DFT results

Calculations on a Fe interstitial in ordered InAs$_{0.75}$P$_{0.25}$ (space group P-43m, No. 215) with the study of a defect (r2SCAN+rVV10, against HSE06's band edges) yield a defect's formation energy in mid-gap, under the growth that favours it of 1.90 eV and an interstitial's formation energy in mid-gap, from its element of 1.65 eV.

Calculations on CoScSi(101) (space group Pnma, No. 62) with r2SCAN (remark: on (101), next to Co and Sc) yield an energy of NH3's fragments side by side in r2SCAN of -2.70 eV.

With r2SCAN, we obtain for Sr2Pt7Ga12 (space group P-6) a volume of 17.5 Å³ per atom.

Calculations on Ta$_7$Cu$_3$O$_{19}$ (space group P6$_3$/m, No. 176) with a fit to the RPA's screening (on r2SCAN's bands) yield an inverse range of the screening of 1.36 Å⁻¹.

Calculations on BaLaBi2S6 (space group P21/c) with HSE06 yield a calculated least direct gap of 1.91 eV and a calculated band gap with spin-orbit coupling of 1.01 eV.

With r2SCAN, we obtain for V$_4$TaHf (space group F-43m, No. 216) (remark: the magnetic order is undecided) a net magnetic moment of 0.32 μB per atom.

Calculations on indium monoantimonide-I with LDA yield a net magnetic moment of 0.00 μB per atom.

With PBEsol, we obtain for Ba6Ca7 (space group C2/m) a net magnetic moment of 0.00 μB per atom.

Calculations on InPdSb(100) (space group P4$_2$/mmc, No. 131) with r2SCAN yield a surface energy of 0.59 J/m².

Calculations on Ni$_6$CoZr$_2$(001) (space group C2/m, No. 12) with the study of adsorption in BEEF-vdW (on RPBE's structures) yield a spread of the adsorption energy of H over BEEF-vdW's ensemble of 0.07 eV.

With B3LYP, we obtain for Ga$_{31}$ScO$_{48}$ (space group R3, No. 146) a calculated band gap with spin-orbit coupling of 4.68 eV, a density of 6.20 g/cm³ and an energy above competing phases of 65 meV/atom.

Calculations on FeZrSb (space group F-43m, No. 216) with r2SCAN yield a net magnetic moment of 0.33 μB per atom.

With r2SCAN, we obtain for VNb (space group Pm-3m, No. 221) a largest atomic moment of 1.25 μB, a magnetisation of 0.00 T, a size of the spin polarisation at Fermi level of 0.00 % and a lead of parallel spins over the best other order of -29 meV per magnetic atom.

Experimentally, Zr5CuBi3 (P63/mcm) has a volume of 22.81 Å³/atom (293 K, diffraction). With PBEsol, we obtain for Zr5CuBi3 (space group P63/mcm) a volume of 21.2 Å³ per atom.

Calculations on IrBa$_4$O$_6$ (space group R-3c, No. 167) with HSE06 yield a calculated least direct gap of 1.53 eV.

With r2SCAN+rVV10, we obtain for TiMnSe$_4$ (space group P2/m, No. 10) a density of 5.34 g/cm³, an energy above competing phases of 27 meV/atom, a cohesive energy of 4.15 eV/atom and a states at Fermi level of 0.31 per eV per atom.

Calculations on indium orthotantalate (space group Cmmm, No. 65) with r2SCAN yield a density of 8.06 g/cm³, an energy above competing phases of 52 meV/atom and a cohesive energy of 6.20 eV/atom.

With r2SCAN, we obtain for AlW$_3$V$_4$ (space group R3m, No. 160) a net magnetic moment of 0.01 μB per atom.

Calculations on Ag2BeSiO4 (space group I-4) with r2SCAN yield a volume of 11.1 Å³ per atom.

Calculations on WTl$_6$O$_{12}$ (space group R-3, No. 148) with HSE06 yield a least vertical distance from the electrons' band to the next, near its edge, in HSE06, up to 5 eV of 2.73 eV.

Calculations on MgCd3Se4 (space group I-42m) with r2SCAN+rVV10 yield a bulk modulus of 53 GPa.

With r2SCAN, harmonic, we obtain for Pd$_2$Mn (space group Pnma, No. 62) a lowest optical phonon at Γ (negative if imaginary) by r2SCAN of 62 cm⁻¹, a highest phonon at Γ without the LO shift by r2SCAN of 218 cm⁻¹, a lowest phonon among the waves that double the cell (negative if imaginary) by r2SCAN of 37 cm⁻¹, a most imaginary phonon (negative, or 0 if there is none) by r2SCAN of 0 cm⁻¹, a top of the phonon spectrum by r2SCAN of 227 cm⁻¹ and a mean phonon frequency by r2SCAN of 150 cm⁻¹.

Calculations on Mg2TiO2(BO3) (space group Pbam) with r2SCAN+U yield a net magnetic moment of 0.00 μB per atom.

Calculations on interstitial Cl in Pd4Ge (space group P-1) with r2SCAN (remark: with one Pd atom pushed out of its site, with the framework broken) yield a binding energy of one added Cl atom of -1.75 eV.

With r2SCAN+rVV10, we obtain for BaLaCuSe3 (space group Pnma) a density of 6.08 g/cm³, an energy above competing phases of -47 meV/atom and a cohesive energy of 5.00 eV/atom.

Calculations on MgZrB₂O₆ (space group #148) with HSE06 yield a calculated band gap of 6.09 eV.

With r2SCAN+U, we obtain for Sr$_{12}$Co$_6$Si$_{11}$O$_{42}$C (space group P1, No. 1) a shear modulus of 40 GPa and a Young's modulus of 105 GPa.

Calculations on Sc$_6$Ba$_5$O$_{14}$ (space group Cmc2$_1$, No. 36) with r2SCAN (remark: without LO-TO splitting) yield a highest zone-center phonon frequency of 727 cm⁻¹.

With r2SCAN, we obtain for Ga$_4$Pu (space group Imma, No. 74) a formation energy of -0.38 eV per atom.

Calculations on V$_2$Sb (space group Pmmn, No. 59) with r2SCAN yield a mean surface energy of the equilibrium shape of 1.13 J/m², a share of the equilibrium shape on its main form of face of 39 %, a flatness of the equilibrium shape of 1.28, an elongation of the equilibrium shape of 1.35, a sphericity of the equilibrium shape of 0.89 and a formation energy of a 5 nm particle of -0.063 eV per atom.

Calculations on CsAs$_3$O$_8$ (space group C2/c, No. 15) with r2SCAN yield a formation energy of -1.45 eV per atom.

When SnRb2Si3O9 (P63/m) is measured, the volume is 13.97 Å³/atom (diffraction). Calculations on SnRb$_2$Si$_3$O$_9$ (space group P6$_3$/m, No. 176) with HSE06 yield a volume of 14.4 Å³ per atom.